DFT results

With PBE, we obtain for La3LuSe6 in Pnnm an atomic volume of 28 Å^3/atom. Measurements on it find a volume of 26.68 Å³/atom (193 K, diffraction).